{"formula": "YBi3O4Se2", "sg": "Amm2, no. 38", "case": "-1% (001) biaxial strain", "xc": "r2SCAN", "remark": "without LO-TO splitting", "ω_max(Γ) [cm^-1]": 534}
{"formula": "InNiF6", "sg": "R-3, no. 148", "case": "+3% [0001] uniaxial strain", "xc": "PBEsol", "remark": "doubtful; without LO-TO splitting", "ω_max(Γ) [cm^-1]": 565}
{"formula": "Sc3Pd2Ag", "sg": "P4/mmm", "xc": "HSE03", "remark": "without LO-TO splitting", "ω_max(Γ) [cm^-1]": 262}
{"formula": "delta-Sb2Te", "case": "+1.6% uniaxial deformation along [1-100], cell otherwise fixed", "xc": "r2SCAN+D3(BJ)", "remark": "without LO-TO splitting", "ω_max(Γ) [cm^-1]": 173, "observed": "Sb2Te (P-3m1): highest zone-centre phonon = 162 cm⁻¹ (film, Raman at room temperature)"}
{"formula": "TiIr2Ga", "sg": "I4/mmm", "xc": "r2SCAN", "remark": "without LO-TO splitting", "ω_max(Γ) [cm^-1]": 269}
{"formula": "ordered Mg0.5Hg0.5O", "sg": "R-3m, no. 166", "xc": "SevenNet-0 (machine-learned potential)", "remark": "without LO-TO splitting", "ω_max(Γ) [cm^-1]": 716}
{"formula": "ordered InGa0.5Al0.5Sb0.5As2.5", "sg": "Cm, no. 8", "xc": "SevenNet-0 (machine-learned potential)", "remark": "without LO-TO splitting", "ω_max(Γ) [cm^-1]": 293}
{"formula": "NbAu", "sg": "P21/m, no. 11", "xc": "HSE06", "remark": "without LO-TO splitting", "ω_max(Γ) [cm^-1]": 247}
{"formula": "SnSe2", "sg": "I-42d", "case": "on the lattice of GeSe2", "xc": "PBEsol", "remark": "without LO-TO splitting", "ω_max(Γ) [cm^-1]": 255}
{"formula": "ordered Sr1.5Ca0.5NBr", "sg": "R-3m, no. 166", "xc": "PBEsol", "remark": "without LO-TO splitting", "ω_max(Γ) [cm^-1]": 404}
{"formula": "NaHS", "sg": "I4/m, no. 87", "case": "+2.4% (001) biaxial strain", "xc": "PBEsol", "remark": "without LO-TO splitting", "ω_max(Γ) [cm^-1]": 2363}
{"formula": "D022 VNi3", "sg": "I4/mmm, no. 139", "xc": "AM05", "remark": "without LO-TO splitting", "ω_max(Γ) [cm^-1]": 304}
{"formula": "TiCoAl", "sg": "I4mm, no. 107", "xc": "LDA", "remark": "without LO-TO splitting", "ω_max(Γ) [cm^-1]": 363}
{"formula": "Ca3AlO", "sg": "Pm-3m", "case": "+1% uniaxial strain along [110]", "xc": "LDA", "remark": "doubtful: the k-mesh, or the interpolation on it, may be too coarse; without LO-TO splitting", "ω_max(Γ) [cm^-1]": 319}
{"formula": "211 MAX phase V2AlC", "case": "+1.5% [1-100] uniaxial strain", "xc": "HSE06", "remark": "without LO-TO splitting", "ω_max(Γ) [cm^-1]": 716}
{"formula": "Na2Au2Se3S", "sg": "Amm2", "xc": "r2SCAN", "remark": "without LO-TO splitting", "ω_max(Γ) [cm^-1]": 311}
{"formula": "MoS3", "sg": "P63, no. 173", "xc": "r2SCAN", "remark": "without LO-TO splitting", "ω_max(Γ) [cm^-1]": 490}
{"formula": "ordered MgS0.5Te0.5", "sg": "P3m1, no. 156", "case": "-1% [0001] uniaxial strain", "xc": "HSE06", "remark": "without LO-TO splitting", "ω_max(Γ) [cm^-1]": 371}
{"formula": "monoclinic ZrO2", "sg": "P21/c", "case": "-3.6% uniaxial strain along [010]", "xc": "r2SCAN", "remark": "without LO-TO splitting", "ω_max(Γ) [cm^-1]": 764, "observed": "unstrained ZrO2 (monoclinic, P21/c): highest zone-centre phonon = 757 cm⁻¹ (highest Raman-active mode, Raman spectroscopy)"}
{"formula": "MnNiO2", "sg": "Cmmm, no. 65", "case": "pressurized to 8 GPa", "xc": "SevenNet-0 (machine-learned potential)", "remark": "without LO-TO splitting", "ω_max(Γ) [cm^-1]": 431}
{"formula": "BaAg2Se2", "sg": "P-3m1", "xc": "r2SCAN", "remark": "without LO-TO splitting", "ω_max(Γ) [cm^-1]": 160}
{"formula": "2H-VTe2", "case": "with the lattice vectors of MoTe2", "xc": "rVV10", "remark": "without LO-TO splitting", "ω_max(Γ) [cm^-1]": 279}
{"formula": "Al6N2P3As", "sg": "P3m1", "xc": "PBEsol", "remark": "without LO-TO splitting", "ω_max(Γ) [cm^-1]": 713}
{"formula": "Rb3NbSeTe3", "sg": "R3m, no. 160", "case": "-1.2% (0001) biaxial strain", "xc": "PBEsol", "remark": "without LO-TO splitting", "ω_max(Γ) [cm^-1]": 314}